Simulation summary

At the DFT-LDA level, NaCl-type InTe (+1% biaxial strain parallel to (001), zero out-of-plane strain) (remark: without LO-TO splitting) shows a highest Γ-point phonon frequency of 96 cm^-1.
According to PET-OMAD-S (machine-learned potential), Pb2MgS2Se (space group P3m1) has a shear modulus (VRH average) of 29.95 GPa, an isotropic Young's modulus in the Voigt–Reuss–Hill (VRH) scheme of 76.26 GPa, a second-order elastic constant C11 of 87.00 GPa, a second-order elastic constant C12 of 33.00 GPa, a second-order elastic constant C13 of 43.39 GPa and a second-order elastic constant C33 of 92.92 GPa.
According to DFT (PBEsol), cubic Laves phase HfZn2 has a volume of 15.8 Å³ per atom. In the lab, it shows a volume of 16.34 Å³/atom (diffraction).
According to DFT (PBEsol), ZrTiNb2N4 (space group No. 160) (under biaxial strain of -1% in the (0001) plane) has a density of states within about 0.2 eV of the Fermi energy of 0.401 states/eV per atom and an average in-plane stress (tensile positive) of -4.907 GPa.
According to PET-OMat-S (machine-learned potential), Zr2MoWFe8 (space group No. 156) has a formation energy per atom of -0.08 eV/atom.
According to r2SCAN+rVV10, MoVS4 (space group No. 187) (remark: doubtful: it includes the strain energy of another functional's geometry) has a formation energy per atom of -1.08 eV/atom.
At the r2SCAN meta-GGA level, La2RuScO6 (space group No. 87) (in the unit cell of La2RuAlO6) shows a density of states within about 0.2 eV of the Fermi energy of 0.408 states/eV per atom, a spin polarisation in the vicinity of the Fermi level of -99.94 % and a maximum atom-resolved spin moment of 0.776 μ_B.
At the LAK level, GaB2N2As (space group No. 156) shows a calculated band-gap energy of 0.00 eV.
At the r2SCAN+D4 level, AgBiAsI (space group No. 160) shows a volume of 28.4 Å³ per atom.
At the revPBE level, SiGe (space group No. 194) (remark: doubtful: it includes the strain energy of another functional's geometry) shows an energy difference ΔE with respect to the P3m1 phase of 339.8 meV atom⁻¹.
According to PET-OMat-S (machine-learned potential), Mg3ZnO4 (space group No. 25) has a volume of 11.5 Å³ per atom.
According to SevenNet-0 (machine-learned potential), Ge2SSe3 (space group C2) (+2% biaxial strain in the (100) plane) has a strain energy of 0.861 meV atom⁻¹ and an average in-plane stress (tensile positive) of 0.241 GPa.
At the optB88-vdW level, NbCrAlC (space group No. 187) (under biaxial strain of +2.4% in the (11-20) plane) shows a volume of 13.5 Å³ per atom.
According to DFT (PBEsol), FePd (space group No. 194) (shear strain of +5.4% between the [1-100] and [0001] directions) has a magnetic moment of 1.57 μB/atom. In experiments on unstrained Fe0.5Pd0.5 (alloy, Fm-3m), the saturation moment per atom is 1.586 μB.
At the DFT (PBE) level, Pt3NiSi4 (space group No. 6) (under biaxial strain of +2% in the (010) plane) shows a volume of 14.8 Å³ per atom.
According to PBE+D3(BJ), Si3Ge3N8 (space group R3) has an electron band mass of 0.35 m_e.